Measurements on unstrained TiS (R-3m) find a volume of 14.86 Å³/atom (diffraction). We ran PET-OMAD-S (machine-learned potential) on TiS in P-6m2 (+2% uniaxial strain along [0001]) and found that its volume is 14.4 Å³/atom.
We ran PBE on an isolated sheet of HfVS₄ and found that its density of states within about 0.2 eV of the Fermi level is 0.490 states/eV per atom, its spin polarisation near the Fermi level is 95.41 % and its largest spin moment on one atom is 1.035 μB.
When CaSn₃O₄ in Cm is calculated with rev-vdW-DF2, the hole mass (harmonic mean over directions) is 1.162 m_e.
When gallium(III) antimonide (GaSb) (+1.5% isotropic strain within the (110) plane) is calculated with PET-OMat-S+D3(BJ) (machine-learned potential), the lowest optical phonon at the zone centre (negative if imaginary) is 214.1 cm⁻¹.
When LaIr3Si2 in P6/mmm is calculated with vdW-DF, the density of states within about 0.2 eV of the Fermi level is 0.259 states/eV per atom.
We ran PBEsol on K₂CoI₄ in P2₁/m (remark: doubtful) and found that its mean electron effective mass is 2.41 m_e.
When HfSi₅N₈ in Pm is calculated with GFN1-xTB (tight binding), the calculated smallest direct gap is 1.830 eV.
We ran PBE+U on Mg₃MnV₈O₁₆ in Cm and found that its lattice constant a is 10.55 Å, its lattice constant b is 6.053 Å, its lattice constant c is 10.56 Å and its β of the conventional cell is 110.0 °.
When calcite calcium carbonate (+1.6% isotropic strain within the (0001) plane) is calculated with PBE, the hole mass (harmonic mean over directions) is 2.518 m_e.
We ran PBE+U on SrSc₂TiO₆ in R32 and found that its calculated band gap is 2.31 eV.
When HfSnSi₂O₈ in Pm (+3% isotropic strain within the (001) plane) is calculated with PBEsol, the lattice constant a is 4.581 Å, the lattice constant b is 3.054 Å, the lattice constant c is 8.823 Å, the density is 6.475 g/cm³, the mean distance to the nearest neighbour is 1.869 Å and the shortest distance from Si to its first shell of neighbours is 1.749 Å.
We ran r2SCAN on NaCrSe₂ in R3̄m ((0001) plane strained biaxially by +3%, remaining dimensions unchanged) and found that its mean distance to the nearest neighbour is 2.711 Å, its shortest distance from Se to its first shell of neighbours is 2.607 Å and its longest distance from Se to its first shell of neighbours is 2.607 Å.